crystal; space group; case; functional; remark; result; experiment
ZrRuSi; #189; +3% (11-20) biaxial strain, out-of-plane dimension fixed; r2SCAN; -; "density of states within about 0.2 eV of the Fermi level 0.432 states/eV per atom; energy relative to the unstrained cell 38.28 meV/atom; mean in-plane stress, positive in tension 12.11 GPa"; -
ordered W2Ga0.5Al0.5C; #187; uniaxial strain ε = +1% along [0001]; LDA; -; density of states within about 0.2 eV of the Fermi level 0.580 states/eV per atom; -
Co5Cu3; #187; biaxial ε∥ = -2.4%, (0001) plane; AM05; -; "density of states within about 0.2 eV of the Fermi level 0.842 states/eV per atom; spin polarisation near the Fermi level -61.46 %; largest spin moment on one atom 1.629 μB"; -
InGaNAs; #156; uniaxial strain ε = +2.4% along [11-20]; r2SCAN; -; density of states within about 0.2 eV of the Fermi level 0.112 states/eV per atom; -
KCdI3; #221; -; PBEsol; -; density of states within about 0.2 eV of the Fermi level 0.362 states/eV per atom; -
rock-salt ZrN; Fm-3m; -; PBE; -; "density of states within about 0.2 eV of the Fermi level 0.339 states/eV per atom; mean Fermi velocity 10.06 10⁵ m/s; shear modulus (Hill average) 151.9 GPa; Young's modulus (Hill average) 379.1 GPa; elastic constant C11 535.0 GPa; elastic constant C12 108.0 GPa"; shear modulus = 159 GPa (NaCl type), Young's modulus = 510 GPa (fcc), C11 = 471 GPa (295 K, neutron scattering), C12 = 88 GPa (rock salt)
RuNiSnSi; #31; -; LDA; -; density of states within about 0.2 eV of the Fermi level 0.448 states/eV per atom; -
B2 CoTi; -; -; PBE; -; "density of states within about 0.2 eV of the Fermi level 0.956 states/eV per atom; mean Fermi velocity 3.367 10⁵ m/s; largest spin moment on one atom 0.908 μB"; -
Cu3Sn; #194; -; PBEsol; doubtful; density of states within about 0.2 eV of the Fermi level 0.289 states/eV per atom; -
Hf2NbO6; #164; -3.6% uniaxial deformation along [0001], cell otherwise fixed; PBEsol; doubtful: the average over energy may be far from the value at the Fermi level itself, and can even change the other way; density of states within about 0.2 eV of the Fermi level 0.699 states/eV per atom; -
Ag2Bi; #166; -; PBEsol; -; "density of states within about 0.2 eV of the Fermi level 0.311 states/eV per atom; mean Fermi velocity 10.73 10⁵ m/s; Drude plasma energy (mean over directions) 7.301 eV; Drude plasma energy (in the basal plane) 7.583 eV; Drude plasma energy (along c) 6.699 eV; resistivity times mean free path, ρλ (mean over directions) 11.47 10⁻¹⁶ Ω m²"; -
MnCoNi6; #123; -; vdW-DF-C09; -; "density of states within about 0.2 eV of the Fermi level 1.211 states/eV per atom; spin polarisation near the Fermi level -58.43 %; largest spin moment on one atom 3.200 μB"; -
Mo2Ti2CN3; #160; -; PBEsol; -; density of states within about 0.2 eV of the Fermi level 0.509 states/eV per atom; -
molybdenum diboride; #194; biaxial ε∥ = +1.5%, (11-20) plane; PBE; -; "density of states within about 0.2 eV of the Fermi level 0.209 states/eV per atom; energy relative to the unstrained cell 8.771 meV/atom; mean in-plane stress, positive in tension 9.895 GPa"; -
HfTa2Nb2N5; #107; biaxial ε∥ = -0.75%, (001) plane; PBE; doubtful; "density of states within about 0.2 eV of the Fermi level 0.347 states/eV per atom; energy relative to the unstrained cell 2.978 meV/atom"; -
GeSe2; P-3m1; -; rev-vdW-DF2; -; "density of states within about 0.2 eV of the Fermi level 0.316 states/eV per atom; mean Fermi velocity 3.296 10⁵ m/s"; -